compound	space group	case	functional	remark	result	lab value
CrLuY2O	P4/mmm, No. 123	at 15 GPa	MACE-MPA-0 (machine-learned potential)	without LO-TO splitting	highest zone-center phonon frequency 453 cm-1	-
ZnSrC2O6	R-3, No. 148	+0.75% biaxial strain in the (10-10) plane	BLYP	-	energy relative to the unstrained cell 0.398 meV/atom; mean in-plane stress, positive in tension 0.741 GPa	-
NiCoB2	Amm2, No. 38	-	hybrid DFT (HSE06)	without LO-TO splitting	highest zone-center phonon frequency 765 cm-1	-
SnZn4Sb	P4/mmm, No. 123	-	revTPSS	-	volume 20 Å³/atom	-
rutile ruthenium(IV) oxide	-	+5.4% shear strain between [110] and [001]	rVV10	-	density of states within about 0.2 eV of the Fermi level 0.620 states/eV per atom; energy relative to the unstrained cell 10.57 meV/atom; shear stress 5.778 GPa	-
Sn2NiCuPd	P3m1, No. 156	-	DFT-PBEsol	-	formation energy -0.2 eV/atom	-
Mg5S4Se	I4/mmm	-	hybrid DFT (HSE06)	-	volume 18 Å³/atom	-
CuMnCr10	C2/m, No. 12	-	DFT (r2SCAN)	doubtful	volume 13 Å³/atom	-
Sn2V2Y	I4/mmm, No. 139	-	hybrid DFT (HSE06)	-	density of states within about 0.2 eV of the Fermi level 0.320 states/eV per atom	-
PbSrSO6	P312, No. 149	on the lattice of CaPbSO6	HISS+SOC	without LO-TO splitting	highest zone-center phonon frequency 840 cm-1	-
BaZn2SiSn	I4mm, No. 107	-	DFT (r2SCAN)	-	volume 23 Å³/atom	-
CsK3Te2	P-4m2	-	DFT (r2SCAN)	-	calculated smallest direct gap 2.420 eV	-
CuGe2Bi3	Imm2, No. 44	-	PET-MAD-S 1.6 (machine-learned potential)	without LO-TO splitting	highest zone-center phonon frequency 198 cm-1	-
lithium azide	C2/m, No. 12	-	DD-PBE0	-	calculated band gap 6.8 eV	-
Mg2TiO4	P-3m1	+4.5% shear strain between [1-100] and [0001]	r2SCAN+D3(BJ)-ATM	-	static dielectric constant 10	unstrained Mg2TiO4 (Fd-3m): static permittivity 16 (ceramic)
wolframite-type gallium tantalate	-	-1% uniaxial strain along [100]	hybrid DFT (HSE06)	-	calculated band gap 5.1 eV	unstrained GaTaO4 (P2/c): band gap 4.61 eV (powder, diffuse reflectance)
BeGa2SiN4	I-42m	-	PET-OMAD-S (machine-learned potential)	-	elastic constant C44 166.9 GPa; Poisson's ratio (Hill average) 0.244; longitudinal speed of sound in a polycrystal 8.615 km/s; transverse speed of sound in a polycrystal 5.016 km/s; elastic Debye temperature 773.5 K	-
AuSr3N	Pm-3m, No. 221	-	hybrid DFT (HSE06)	-	volume 28 Å³/atom	-
Zr3Mg	I4/mmm, No. 139	-1.5% biaxial strain in the (001) plane	hybrid DFT (HSE06)	doubtful: the average over energy may be far from the value at the Fermi level itself, and can even change the other way	density of states within about 0.2 eV of the Fermi level 0.601 states/eV per atom	-
AuAgRhSc	Pmmm, No. 47	-	hybrid DFT (HSE06)	doubtful: it includes the strain energy of another functional's geometry	formation energy -0.6 eV/atom	-
indium vanadate-I	-	-	AM05	-	calculated band gap 2.9 eV	-
PbSiO4	P222_1, No. 17	-	r2SCAN+rVV10	doubtful: it relaxed to a cell whose proportions differ from the given one's by over 8%	formation energy -1.8 eV/atom	-
IrCsSe2	P6_3/mmc, No. 194	-	DFT-PBEsol	doubtful	static dielectric constant 13	-
MgGa2Se4	I-4	-	DFT (r2SCAN)	-	volume 26 Å³/atom	-